Computed values

r2SCAN+rVV10 gives Zn3BeSe4 (P-43m) a rigidity modulus of 35 GPa and a Young's modulus of 89 GPa. r2SCAN+rVV10 predicts that SnLa$_{2}$Se (#141) has a volume per atom of 32.0 A^3/atom. r2SCAN predicts that NbHfB$_{4}$ (#71) has a ΔE$_{f}$ of -0.92 eV atom⁻¹. an optimally tuned hybrid (PBE-based) predicts that Cu$_{2}$SrO$_{2}$ (#141) has an optimally tuned α$_{SR}$ of 27.8 % and a position variance ⟨r²⟩ − ⟨r⟩² of the tuning Wannier function of 0.88 Å². r2SCAN+rVV10 predicts that a (01$\bar{1}$8)-oriented surface of Pb$_{2}$Na$_{2}$S$_{3}$ (#166) has an E$_{surf}$ of 0.43 J m⁻². the study of a defect (r2SCAN, against HSE06's band edges) gives interstitial O (O$_{\mathrm{i}}$) in TaAlO$_{4}$ (#60) a mid-gap defect formation energy in the most favourable chemical-potential limit of 3.82 eV, a ΔE$_{f}$ of the interstitial (E$_{F}$ at mid-gap, μ of the pure element) of 2.72 eV and an E$_{form}$ (lowest-energy defect site, midgap E$_{F}$, growth conditions favouring the defect) of 3.82 eV. the study of adsorption in HSE06 (starting from r2SCAN+rVV10's structures) gives a (100)-oriented surface of GeSiS$_{3}$ (#14) a CO adsorption energy (HSE06) of 0.01 eV. DD-RSH-CAM with spin-orbit coupling predicts that monoclinic InGaO3 (C2/m) has a computed energy gap of 4.80 eV. Experiment gives it a band gap of 3.3 eV (β-Ga2O3 type, approximate). r2SCAN+U predicts that Ni$_{15}$MgSi$_{8}$O$_{32}$ (#12) has a rigidity modulus of 111 GPa and a Young's modulus of 286 GPa. r2SCAN+rVV10 predicts that a (201)-oriented surface of BiPbTl$_{3}$ (#12) has an E$_{surf}$ of 0.45 J m⁻². r2SCAN gives a (100)-oriented surface of Bi$_{7}$O$_{5}$F$_{11}$ (#5) an E$_{surf}$ of 0.39 J m⁻². r2SCAN+U gives tephroite (Mn$_{2}$SiO$_{4}$) a fully quasiharmonic direction-averaged coefficient of linear thermal expansion at 300 K (r²SCAN+U) of 9.0 ×10⁻⁶ K⁻¹ and an absolute ratio of negative- to positive-Grüneisen mode contributions to thermal expansion at 300 K, calculated with r²SCAN+U of 0.00 %. r2SCAN+U gives a (010)-oriented surface of Mo$_{3}$Mn$_{2}$MgO$_{12}$ (#13) an E$_{surf}$ of 0.49 J m⁻². rev-vdW-DF2 predicts that Mo$_{16}$TiZr$_{7}$O$_{64}$ (#12) has a net magnetization of 0.00 μ_B/atom. RPA, on RPBE's structures predicts that the (110) surface of LaAg2Cd (Fm-3m) has a ΔE$_{ads}$ of CO at the RPA level of -0.72 eV. HSE06 predicts that Ba$_{3}$Si$_{6}$O$_{9}$N$_{4}$ (#143) has a computed energy gap of 6.05 eV. the study of doping limits (r2SCAN, against HSE06's band edges) gives wurtzite-kesterite SnZnAg$_{2}$S$_{4}$ a depth of the n-type pinning level below the bottom of the conduction band of 0.19 eV, a p-type pinning energy relative to the VBM of 0.22 eV and a max(n-type doping limit below CBM, p-type doping limit above VBM) of 0.22 eV. the study of doping limits (r2SCAN, against HSE06's band edges) gives rhombohedral KNbO3 (R3m) a depth of the n-type pinning level below the bottom of the conduction band of -0.94 eV and a p-type pinning energy relative to the VBM of 1.12 eV. G₀W₀@r2SCAN predicts that Ga$_{2}$GeSe (#122) (start: r²SCAN) has a smallest vertical quasi-particle gap at the G₀W₀ level with an r²SCAN reference of 1.33 eV and an E$_{g}$,dir − E$_{g}$ (G0W0 on r2SCAN) of 0.00 eV. HSE06 predicts that V$_{4}$Ni$_{2}$O$_{9}$ (#2) has a ΔE$_{f}$ of -2.35 eV atom⁻¹. r2SCAN predicts that BiSn$_{3}$Pr$_{2}$ (#38) (remark: 4f levels left out) has a computed energy gap of 0.00 eV. r2SCAN predicts that a neutral missing Zn atom (V$_{\mathrm{Zn}}$) in Zn$_{3}$Rh$_{4}$Ta (#123) has a vacancy-induced change in total magnetic moment of 0.00 μB. r2SCAN predicts that SnIrEr (#189) has a lowest antisite pair formation energy of 2.01 eV. HSEsol gives Sn$_{4}$CrCa$_{7}$Se$_{16}$ (#12) a computed energy gap of 0.00 eV. r2SCAN predicts that DyIr6B4 (P6/mmm, hexagonal) has a D$_{calc}$ of 14.64 g cm⁻³, a ΔE vs. competing phases of 33 meV/atom and a DOS at the Fermi level of 0.23 per eV per atom. r2SCAN predicts that a (100)-oriented surface of Ga$_{6}$Co$_{7}$Zr$_{4}$ (#229) has an E$_{surf}$ of 2.15 J m⁻². HSE06 predicts that LaPO4 (P21/c) has a volume per atom of 12.9 A^3/atom. In the lab, it shows a volume of 12.66 Å³/atom (diffraction). r2SCAN predicts that MgCaGe (#129) has a ΔE$_{f}$ of -0.64 eV atom⁻¹. HSE06 predicts that chromatite (CrCaO$_{4}$) has a computed smallest direct gap of 3.84 eV, a D$_{calc}$ of 3.15 g cm⁻³ and a ΔE vs. competing phases of -94 meV/atom. In experiments on it, the density is 3.142 g/cm³ (chromatite, X-ray density from cell). r2SCAN predicts that Co3Si (P63/mmc) has a rigidity modulus of 78 GPa and a Young's modulus of 209 GPa. r2SCAN+rVV10 predicts that 4Hb-TaS$_{2}$ (#194) has an exfoliation energy normalised by in-plane area of 24.48 meV/Å². the study of adsorption in HSE06 (starting from r2SCAN's structures) gives a (131)-oriented surface of Nb$_{2}$TiC$_{3}$ (#12) an E$_{ad}$ of H using HSE06 of 0.045 eV.